Calculated properties

When rhombohedral ZrSiC₂ (R3m, No. 160) is calculated with DFT (LDA), the hole conductivity effective mass (directional harmonic mean) is 0.741 mₑ. When CaF2-type PtGa₂ (+3.38% shear strain between [110] and [001]) is calculated with DFT-r2SCAN, the lowest optical-branch frequency at the BZ center (negative for an imaginary mode) is 163.4 cm^-1. When Ag3Rh (P-6m2) is calculated with PET-OMat-S (machine-learned potential), the C44 is 27.19 GPa, the Poisson's ratio (Voigt–Reuss–Hill average) is 0.349, the polycrystalline P-wave velocity is 3.993 km s⁻¹, the shear sound speed (polycrystalline) is 1.921 km s⁻¹ and the Debye characteristic temperature from elastic data is 251.6 K. We ran DFT-r2SCAN on TiAgAl2 (I-4m2) and found that its bulk resistivity × MFP, basal plane is 11.50 10⁻¹⁶ Ω m² and its c-axis resistivity–mean free path product is 7.193 10⁻¹⁶ Ω m². When cubic SrCa₃O₄ (Pm-3m, No. 221) is calculated with DFT-PBEsol, the direction-averaged lattice contribution to the thermal conductivity at room temperature is 9.869 W/(m K) and the mean κ_lat of the monoisotopic crystal at room temperature is 9.941 W/(m K). When 2H-SnS₂ (P-3m1, No. 164) is calculated with PBEsol on HSE06 bands with spin–orbit coupling, the spherically averaged electron mobility μn (300 K) is 73.92 cm2/V·s, the mobility of electrons within the basal plane at room temperature is 78.19 cm2/V·s, the μe,∥c (300 K) is 65.38 cm2/V·s, the average in-plane electron mobility at room temperature (strain plane) is 78.19 cm2/V·s, the out-of-plane component of the electron mobility μn under in-plane strain (300 K) is 65.38 cm2/V·s and the directionally averaged hole mobility at room temperature is 17.39 cm2/V·s. In the lab, SnS2 (P-3m1) shows an electron mobility of 50 cm²/(V s) (single crystal), an electron mobility of 51.5 cm²/(V s) (295 K, Hall mobility, highest value in a review's table) and an electron mobility of 46 cm²/(V s) (single crystal, 298 K, n-type, vapor transport, annealed 500 C in <1 atm sulfur). When hexagonal WC (P-6m2) (+2% biaxial strain in the (0001) plane) is calculated with SevenNet-0 (machine-learned potential), the volume per atom is 10.8 Å³/atom. Experimentally, unstrained WC (P-6m2) has a volume of 10.38 Å³/atom (diffraction). We ran DFT-PBE on orthorhombic CdTe (Cmc2₁, No. 36) and found that its computed electronic band gap is 0.64 eV. In the lab, CdTe (F-43m) shows a band gap of 1.56 eV (bulk).